HfTaGeO6 (Imm2), at 15 GPa / LAK / density of states N(E) averaged over approximately E_F ± 0.2 eV 0.094 states/eV per atom
orthorhombic ordered BaZr₀.₅Ti₀.₅O₃ (Amm2, #38), +3.38% shear strain between [010] and [100] / LDA (remark: doubtful) / direction-averaged hole mass m_h (harmonic mean) 1.188 m_0
tetragonal GeSb₂Te₄ (GST124) (I-4m2, #119) / PBE / ΔE_f -0.01 eV atom⁻¹ [experiment: GeSb2Te4 (phase not stated): formation enthalpy = -92 kJ/mol, or -0.136 eV/atom]
trigonal BaMg₂F₆ (P-3m1, #164) / PET-MAD-S 1.6+D3(BJ) (machine-learned potential) / minimum optical phonon frequency ω_min at the Γ point (imaginary modes negative) -143.1 cm⁻¹
La3CeO4 (Amm2), at 15 GPa / r2SCAN / maximum local spin moment 0.865 Bohr magnetons
CoFePt2Ni4 (Pmmm) / PBE / density of states N(E) averaged over approximately E_F ± 0.2 eV 1.183 states/eV per atom / spin polarisation in the vicinity of the Fermi level -65.52 % / maximum local spin moment 2.909 Bohr magnetons
rhombohedral In₂Te₂S (R-3m, #166) / PBE+D3(BJ) / average volume per atom 27.3 Å3/atom
orthorhombic Si₃GeSn₂ (Imm2, #44), -2% biaxial strain in the (001) plane / r2SCAN / density of states N(E) averaged over approximately E_F ± 0.2 eV 0.064 states/eV per atom / total energy per atom referenced to zero strain 8.364 meV atom⁻¹ / ⟨σ_∥⟩ (tension positive) -2.684 GPa
orthorhombic BaCl₂ (barium chloride) (Pnma, #62), -1.2% biaxial strain in the (001) plane / PBE+D3(BJ) / computed bandgap 4.93 eV
trigonal IrRhNiAl₃ (P3m1, #156) / SevenNet-0 (machine-learned potential) / elastic modulus C44 19.53 GPa / Voigt-Reuss-Hill Poisson ratio ν_VRH 0.439 / longitudinal acoustic velocity (polycrystalline average) 4.959 km s⁻¹ / v_t (polycrystal) 1.639 km s⁻¹ / elastic Debye temperature θ_D 234.4 K
orthorhombic HfSi (hafnium monosilicide) (Cmmm, #65) / LDA (remark: without LO-TO splitting) / highest optical phonon frequency at Γ 321 cm⁻¹
trigonal TiSnS₄ (P-3m1, #164), +0.8% biaxial strain in the (0001) plane / PBE+D3(BJ) / unit cell dimension a 3.559 Å / cell length c 11.26 Å / ρ 3.962 g/cm3 / mean NN distance 2.504 Å / shortest bond length from Ti to its first coordination sphere 2.457 Å / distance from titanium to the furthest atom in its first coordination sphere 2.457 Å
rhombohedral LaYAl₂O₆ (R32, #155) / revPBE (remark: doubtful) / direction-averaged hole mass m_h (harmonic mean) 1.006 m_0
tetragonal hafnium oxide, -2% biaxial strain in the (110) plane / PBEsol (remark: without LO-TO splitting) / highest optical phonon frequency at Γ 699 cm⁻¹ [experiment: unstrained HfO2 (P21/c): highest zone-centre phonon = 773 cm⁻¹ (Raman scattering)]
monoclinic ordered Ge₀.₅Sn₂.₅N₄ (Pm, #6) / PET-OMat-S+D3(BJ) (machine-learned potential) / minimum optical phonon frequency ω_min at the Γ point (imaginary modes negative) -143.7 cm⁻¹
L12 NiPt₃ / r2SCAN (remark: not the ground state; doubtful) / net spin moment 0.44 μ_B/atom
tetragonal FeNiB₂ (I-4m2, #119) / PBEsol / net spin moment 0.22 μ_B/atom
tetragonal CuAlO₂ (copper aluminum oxide) (I-42d, #122) / SevenNet-0 (machine-learned potential) / minimum optical phonon frequency ω_min at the Γ point (imaginary modes negative) -64.62 cm⁻¹
tetragonal CdAs₂ (cadmium diarsenide) (I4₁22, #98), +3% biaxial strain in the (001) plane, other dimensions held / PW91 (remark: without LO-TO splitting) / highest optical phonon frequency at Γ 245 cm⁻¹
monoclinic WCrB₈ (C2/m, #12), +2.4% biaxial strain in the (010) plane / PBEsol / average volume per atom 8.2 Å3/atom
rhombohedral RuCo₃GeSi₃ (R3, #146), +0.75% biaxial strain in the (0001) plane / PET-OMat-S (machine-learned potential) / average volume per atom 12.0 Å3/atom
tetragonal CaCoNiAs₂ (I-4m2, #119), +1% biaxial strain in the (110) plane / PBEsol / average volume per atom 16.1 Å3/atom
brownmillerite barium indate / PBE / unit cell dimension a 16.84 Å / unit-cell parameter b 6.221 Å / cell length c 6.045 Å / ρ 6.127 g/cm3 / mean NN distance 2.238 Å / shortest bond length from Ba to its first coordination sphere 2.666 Å [experiment: a = 16.754, b = 6.105, c = 5.973 Å (diffraction, on the paper's own axes)]
orthorhombic TiTa (Cmmm, #65), +2% biaxial strain in the (001) plane / rSCAN / average volume per atom 17.7 Å3/atom
monoclinic ordered Ta₀.₄Nb₀.₆N (C2/m, #12) / LDA / density of states N(E) averaged over approximately E_F ± 0.2 eV 0.365 states/eV per atom
LiPbSi (P63/mmc), on the lattice of LiPbGe / PBEsol / computed bandgap 0.00 eV
orthorhombic ordered Hf₀.₂₅Zr₀.₅Ti₀.₂₅N (Pmm2, #25) / LDA / density of states N(E) averaged over approximately E_F ± 0.2 eV 0.357 states/eV per atom
monoclinic BaBiO3 (C2/m), +2.4% biaxial strain in the (010) plane, other dimensions held / PBE / computed bandgap 0.16 eV
alpha-sodium alanate, -4.5% biaxial strain in the (001) plane / GW (G₀W₀@PBE) / computed minimum vertical band gap 7.016 eV
trigonal CrTiNbN₃ (P3m1, #156) / TPSS / net spin moment 0.38 μ_B/atom
orthorhombic Cs₂MnSe₂ (Ibam, #72), on the lattice of Cs2MnTe2 / LDA (remark: doubtful) / direction-averaged hole mass m_h (harmonic mean) 1.126 m_0
monoclinic Lu₄O₃Te₃ (Cm, #8) / PBE (remark: doubtful) / CBM effective mass 0.47 m_0